- cesium dicyanamide (space group No. 146): r2SCAN meta-GGA bulk modulus 51 GPa
- PbGe<sub>2</sub>O<sub>6</sub> (space group No. 149): r2SCAN meta-GGA bulk modulus 213 GPa
- EuNi<sub>5</sub>H<sub>4</sub> (space group No. 65): r2SCAN meta-GGA bulk modulus 132 GPa
- Os<sub>2</sub>B<sub>3</sub> (space group No. 194): r2SCAN meta-GGA bulk modulus 356 GPa; vs experimental value: bulk modulus = 402 GPa (295 K, energy-dispersive XRD in a Paris-Edinburgh cell to 5.4 GPa)
- Ir10B (space group P3m1): r2SCAN meta-GGA bulk modulus 367 GPa
- FeOs2O6 (space group C2/m): r2SCAN+U bulk modulus 231 GPa
- ZrIr (space group No. 62): r2SCAN meta-GGA bulk modulus 188 GPa
- anti-Ruddlesden-Popper Ba<sub>4</sub>Sb<sub>2</sub>O: r2SCAN meta-GGA bulk modulus 38 GPa
- MnIrSn (space group No. 216): r2SCAN meta-GGA bulk modulus 132 GPa
- Mg<sub>2</sub>Pd<sub>4</sub>AlSb (space group No. 123): r2SCAN meta-GGA bulk modulus 124 GPa
- hexagonal Li3P (space group P63/mmc): r2SCAN meta-GGA bulk modulus 41 GPa; vs experimental value: bulk modulus = 30 GPa (hexagonal Na3As-type, powder, 300 K, XRD pressure-volume data)
- Gd2MgCu2 (space group P4/mbm): DFT (PBE) bulk modulus 58 GPa